DFT results

Compound	Symmetry	System	Functional	Calculated smallest direct gap [eV]	lab value
ZB gallium monoarsenide (1 1 0)	-	10.1 Å slab	PBEsol+D3(BJ)	1.105	bulk GaAs (cubic, F-43m): band gap = 1.42 eV (direct)
HfTiCo2Sb2	R3m	(11-20) surface, 8.4 Å film	PBEsol	0.212	-
3R-WS2	R3m	sheet, 4 layers	LDA	1.661	bulk WS2 (3R, R3m): smallest direct gap = 2.06 eV (77 K, A exciton transition energy, exciton binding not added)
monoclinic CaCdBr4	P2/m, no. 10	-	LDA	2.796	-
diaspore (HAlO2)	-	(1 1 0)-oriented surface, 6.9 Å slab	HSE06	5.091	-
tetragonal Li4SrN2	I41/amd, no. 141	-	PBEsol	1.238	-
rhombohedral zinc germanium dinitride (11-20)	R3m, no. 160	6.4 Å slab	HSE06	1.713	bulk ZnGeN2 (Pna21): band gap = 3.2 eV (powder, diffuse reflectance at room temperature)
cubic diamond (carbon)	-	(1 1 0)-oriented surface, 3.8 Å thick hydrogen-passivated film	PBEsol	2.775	bulk C (diamond, Fd-3m): smallest direct gap = 7.4 eV (300 K)
Sn2S3Se	Cm	sheet, 2 layers	HSE06@PBE	1.826	-
2H-SnS2	P-3m1	sheet, 3 layers	PBE0@PBE	3.077	bulk SnS2 (CdI2 type (C6), P-3m1): smallest direct gap = 2.88 eV (direct transition, optical absorption)
orthorhombic Ga3AsN2 (1 1 0)	Cmc21, no. 36	10.3 Å slab	LDA	1.390	-
rhombohedral Ga2NP (11-20)	R3m, no. 160	7.0 Å slab	vdW-DF-cx	1.127	-